First-principles data

Within a hybrid's calculation of manganese's light (HSE06 ΔSCF on r2SCAN+U's structure, scaled to measurement), NaZnAsO4 (sodium zinc arsenate) (P63) is found to have a Mn²⁺ emission energy of 2.17 eV.
calcite calcium carbonate (R-3c) was studied in a hybrid's calculation of manganese's light (HSE06 ΔSCF on r2SCAN+U's structure, scaled to measurement), where its Mn²⁺ emission energy equals 2.03 eV.
Within a hybrid's calculation of manganese's light (HSE06 ΔSCF on r2SCAN+U's structure, scaled to measurement), Mg3I5Cl (P31m) (ion: Mn2+) is found to have a Mn²⁺ emission energy of 1.93 eV.
Within a hybrid's calculation of manganese's light (HSE06 ΔSCF on r2SCAN+U's structure, scaled to measurement), F2O6S2Zn (R-3) is found to have a Mn²⁺ emission energy of 2.07 eV.
Within a hybrid's calculation of manganese's light (HSE06 ΔSCF on r2SCAN+U's structure, scaled to measurement), Ca(OH)2 (P-3m1) is found to have a Mn²⁺ emission energy of 1.63 eV.
CCa3N2O2 (P-3m1) was studied in a hybrid's calculation of manganese's light (HSE06 ΔSCF on r2SCAN+U's structure, scaled to measurement), where its Mn²⁺ emission energy equals 1.91 eV.
Within a hybrid's calculation of manganese's light (HSE06 ΔSCF on r2SCAN+U's structure, scaled to measurement), BaZn2Cl6 (P-31m) is found to have a Mn²⁺ emission energy of 1.91 eV.
Within a hybrid's calculation of manganese's light (HSE06 ΔSCF on r2SCAN+U's structure, scaled to measurement), K-struvite (KMgPO4·6H2O) is found to have a Mn²⁺ emission energy of 1.68 eV.